Q: What does hybrid DFT (HSE06) give for Ba2CaV2O8 (space group R-3m)?
A: The computed lowest direct band-gap energy E_dir is 5.648 eV.

Q: What does hybrid DFT (HSE06) give for Au3Zn2Al (space group Cmmm) (at 5 GPa) (remark: without LO-TO splitting)?
A: The ω_max(Γ) is 266 cm^-1.

Task: estimate the PET-OMAD-S (machine-learned potential) result for Hg2Cd4Se4TeS (space group #8).
Answer: bulk modulus B0 49 GPa

Task: estimate the vdW-DF2 result for PdKRbBrCl3 (space group #6).
Answer: E_f -1.59 eV/atom

Task: estimate the MACE-MPA-0 (machine-learned potential) result for Mg4As2O (space group #139) (remark: without LO-TO splitting).
Answer: ω_max(Γ) 436 cm^-1

Task: estimate the DFT-PBEsol result for Sn2Pb3Se2Te3 (space group #160).
Answer: lowest zone-centre optic mode frequency (negative when imaginary) 34.16 cm^-1

Task: estimate the rSCAN result for MgCd2STe2 (space group #119).
Answer: volume per atom 31.2 A^3/atom

Q: What does GAM give for In2Mg2BrCl5 (space group #139)?
A: The transverse wave speed cT in a polycrystalline solid is 2.167 km s⁻¹ and the ΘD (elastic) is 239.9 K.

Task: estimate the DFT-PBEsol result for GaIn3P2As2 (space group #38) (sheared by +3.38% between the [100] and [010] axes).
Answer: lowest zone-centre optic mode frequency (negative when imaginary) 43.43 cm^-1

Q: What does rVV10 give for PtNO2F6 (space group #65) (pressurized to 4.5 GPa)?
A: The net spin moment is 0.10 μB per atom.

Q: What does hybrid DFT (HSE06) give for iridium silicide (Ir2Si) (space group #225) (remark: without LO-TO splitting)?
A: The ω_max(Γ) is 387 cm^-1.

Task: estimate the hybrid DFT (HSE06) result for potassium magnesium bismuth bromide (KMgBiBr6) (space group #149).
Answer: lowest zone-centre optic mode frequency (negative when imaginary) 29.38 cm^-1

Task: estimate the PBEsol0 result for KMgPCl6 (space group P312) (+1.2% biaxial strain in the (10-10) plane).
Answer: computed band gap 4.78 eV

Task: estimate the HISS result for mercury zinc telluride (HgZnTe2) (space group #122) (pressurized to 3 GPa).
Answer: lowest zone-centre optic mode frequency (negative when imaginary) 29.98 cm^-1

Task: estimate the hybrid DFT (HSE06) result for AuSr2O2I (space group #166).
Answer: computed band gap 3.55 eV

Q: What does CAM-B3LYP give for zincblende BeSe (space group #216) (biaxial ε∥ = -1.2%, (111) plane) (remark: without LO-TO splitting)?
A: The ω_max(Γ) is 528 cm^-1.
When BeSe (F-43m) is measured, the highest zone-centre phonon is 501 cm⁻¹ (film, Raman scattering).

Q: What does PET-OMat-S (machine-learned potential) give for intermetallic Cu8Al (space group #139)?
A: The volume per atom is 12.1 A^3/atom.

Q: What does PET-OMat-S+D3(BJ) (machine-learned potential) give for InAcLi2Se3S (space group #8)?
A: The E_f is -1.32 eV/atom.

Q: What does SevenNet-l3i5 (machine-learned potential) give for Cu3HgS3Te (space group #160)?
A: The elastic tensor component C44 is 4.51 GPa, the Voigt-Reuss-Hill Poisson ratio ν_VRH is 0.450, the polycrystalline P-wave velocity is 3.609 km s⁻¹, the transverse wave speed cT in a polycrystalline solid is 1.088 km s⁻¹ and the ΘD (elastic) is 134.0 K.

Task: estimate the PBEsol+D3(BJ) result for LiCa2AgCl6 (space group R3).
Answer: E_f -2.13 eV/atom

Q: What does DFT-PBEsol give for strontium palladium copper germanide (SrPdCuGe2) (space group #119) (pressurized to 8 GPa)?
A: The lowest zone-centre optic mode frequency (negative when imaginary) is 57.63 cm^-1.

Q: What does SevenNet-l3i5+D3(BJ) (machine-learned potential) give for ZnBeIBr3 (space group #1)?
A: The volume per atom is 29.5 A^3/atom.

Q: What does hybrid DFT (HSE06) give for Sc2Ni2Pb (space group Immm)?
A: The volume per atom is 17.6 A^3/atom.

Q: What does DFT (r2SCAN) give for Cs3At2IBr3Cl3 (space group #8) (remark: doubtful)?
A: The mh* (harmonic average over directions) is 1.406 mₑ.

Q: What does PET-MAD-S 1.6 (machine-learned potential) give for intermetallic V4Nb (space group #166)?
A: The elastic tensor component C44 is 34.84 GPa, the Voigt-Reuss-Hill Poisson ratio ν_VRH is 0.419, the polycrystalline P-wave velocity is 4.998 km s⁻¹, the transverse wave speed cT in a polycrystalline solid is 1.861 km s⁻¹ and the ΘD (elastic) is 257.7 K.

Q: What does PET-MAD-S 1.6 (machine-learned potential) give for Al3Ga4N5AsP (space group #8)?
A: The volume per atom is 13.4 A^3/atom.

Q: What does hybrid DFT (HSE06) give for intermetallic WPtAg (space group #129)?
A: The elastic tensor component C33 is 259.5 GPa, the elastic tensor component C44 is 59.42 GPa, the Voigt-Reuss-Hill Poisson ratio ν_VRH is 0.337, the polycrystalline P-wave velocity is 4.098 km s⁻¹, the transverse wave speed cT in a polycrystalline solid is 2.030 km s⁻¹ and the ΘD (elastic) is 269.3 K.

Task: estimate the DFT-PBEsol result for strontium titanium antimonide (SrTiSb) (space group #139) (in the unit cell of SrScSb) (remark: without LO-TO splitting).
Answer: ω_max(Γ) 192 cm^-1

Q: What does rev-vdW-DF2 give for β-SrCN2 (space group #166) (pressurized to 8 GPa)?
A: The volume per atom is 15.6 A^3/atom.
In experiments on SrCN2 (R-3m) at ambient pressure, the volume is 17.12 Å³/atom (293 K, diffraction).

Task: estimate the hybrid DFT (HSE06) result for intermetallic ScRhCuAl (space group #216) (remark: without LO-TO splitting).
Answer: ω_max(Γ) 287 cm^-1

Task: estimate the DFT-PBEsol result for Lu3Ag2Al (space group P-3m1) (on the lattice of Y3Ag2Al).
Answer: room-temperature resistivity 46.6 micro-ohm cm

Task: estimate the hybrid DFT (HSE06) result for Hf4CO3 (space group #221).
Answer: Voigt-Reuss-Hill Poisson ratio ν_VRH 0.337, polycrystalline P-wave velocity 5.024 km s⁻¹, transverse wave speed cT in a polycrystalline solid 2.493 km s⁻¹ and ΘD (elastic) 365.8 K